With LAK, we obtain for Sc2PbSnO6 in R-3 (remark: doubtful: it includes the strain energy of another functional's geometry) an enthalpy of formation of -2.69 eV/atom.
Calculations on PbGeSi4N8 in Pm with DFT-PBEsol (remark: doubtful: it includes the strain energy of another functional's geometry) yield an enthalpy of formation of -0.59 eV/atom.
With PBE+D3(BJ), we obtain for ReSSe in P-6m2 an enthalpy of formation of -0.24 eV/atom.
With DFT-r2SCAN, we obtain for Sn2PbSiGe4 in Pm an enthalpy of formation of 0.15 eV/atom.
With DFT-PBEsol, we obtain for TaNb3S8 in P2/m an enthalpy of formation of -0.98 eV/atom.
Calculations on Pb2NbSnO6 in Pmm2 with SevenNet-0 (machine-learned potential) yield an enthalpy of formation of -1.71 eV/atom.
Calculations on a 2D sheet of WTaS2Se2 with PET-MAD-S 1.6 (machine-learned potential) yield an enthalpy of formation of -0.92 eV/atom.
As measured, SiC (F-43m) has a formation enthalpy of -73.1 kJ/mol (give or take 0.033, at 298 K). Calculations on 2H-SiC (from an initial WZ structure) with rSCAN (remark: doubtful: it includes the strain energy of another functional's geometry) yield an enthalpy of formation of -0.35 eV/atom.
Experiment gives YP (Fm-3m) a formation enthalpy of -73.7 kcal/mol (NaCl type). Calculations on YP in Fm-3m with DFT-PBEsol yield an enthalpy of formation of -1.68 eV/atom.
Calculations on SrZrZn4Sb4 in P2/m with revTPSS (remark: doubtful: it includes the strain energy of another functional's geometry) yield an enthalpy of formation of -0.22 eV/atom.
With DFT-PBE, we obtain for GaNbC2 in P6_3mc an enthalpy of formation of 0.31 eV/atom.
With DFT (LDA), we obtain for TiHfCN in R3m (remark: doubtful: it includes the strain energy of another functional's geometry) an enthalpy of formation of -1.59 eV/atom.